At the PBEsol+D3(BJ) level, chalcopyrite silver aluminum telluride shows a calculated energy gap of 1.24 eV. When AgAlTe2 (I-42d) is measured, the band gap is 2.27 eV (chalcopyrite, direct).

At the HSE level, LiAuH2 (R-3m) shows a calculated energy gap of 1.02 eV.

According to HISS, GaZnAg6 (P4/mmm) has a calculated energy gap of 0.00 eV.

At the HSE06+D3(BJ) level, Sc2S2Se (R-3m) shows a calculated energy gap of 2.65 eV.

At the TASK level, Bi3Zn2Mg2K (R-3m) shows a calculated energy gap of 0.45 eV.

According to PBE0-1/3, AlIn5P6 (Pm) (under biaxial strain of +0.75% in the (010) plane) has a calculated energy gap of 2.77 eV.

According to HSE, PdCs2F6 (Fm-3m) (at the lattice parameters of Fr2PdF6) has a calculated energy gap of 4.70 eV.

According to HSE, NbZr2Ge2 (P4/mbm) has a calculated energy gap of 0.00 eV.

At the r2SCAN+rVV10 level, TiOCl (titanium(III) oxychloride) (Pmmn) (-1.5% strain applied along the [010] axis) shows a calculated energy gap of 0.00 eV. In experiments on unstrained TiOCl (Pmmn), the band gap is 1.8 eV (bulk).

According to HSE12, GaAl3O4 (C2) ((001) in-plane biaxial strain of +2%, no out-of-plane cell relaxation) has a calculated energy gap of 3.65 eV.

According to r²SCAN, BAl2N2As (P3m1) has a calculated energy gap of 0.91 eV.

According to HISS, L12 Ir3U has a calculated energy gap of 0.00 eV. In experiments on Ir3U (Pm-3m), the band gap is 0 eV (AuCu3 type, a metal, no gap).

At the evGW0@PBEsol level, InGaTeS (Pm) (Pm order with 100% unlike pairs) shows a calculated energy gap of 0.96 eV.

According to r²SCAN, Zn2SSe (P3m1) has a calculated energy gap of 2.09 eV.

At the HSE03 level, Ge7Si (P-4m2) (+2% strain applied along the [100] axis) shows a calculated energy gap of 0.48 eV.

At the r²SCAN level, half-Heusler HfIrSb (F-43m) shows a calculated energy gap of 1.31 eV.

According to M11, C4Cl3CoO4Pb (R3) (on the lattice of C4Cl3CoO4Sn) has a calculated energy gap of 8.34 eV.

At the PBEsol+U level, CaNiCl6 (R-3) shows a calculated energy gap of 0.66 eV.

At the GGA-PBEsol level, Y2BaSe3 (P-3m1) (P-3m1 site ordering) shows a calculated energy gap of 0.00 eV.

According to vdW-DF-cx, Hf3ZrC2S2 (P3m1) has a calculated energy gap of 0.00 eV.

According to HSE, PtNbTa (Fmmm) has a calculated energy gap of 0.00 eV.

According to LC-ωPBE, CrRbSe2O8 (P-3) has a calculated energy gap of 10.55 eV.

According to HSE, AlInTe2 (Cm) (+3% strain applied along the [100] axis) has a calculated energy gap of 1.01 eV.

According to M06-SX, SnS (tin monosulfide) (P21/m) has a calculated energy gap of 0.86 eV. Experimentally, SnS (orthorhombic layered, Pnma) has a band gap of 1.15 eV (80 K, optical absorption).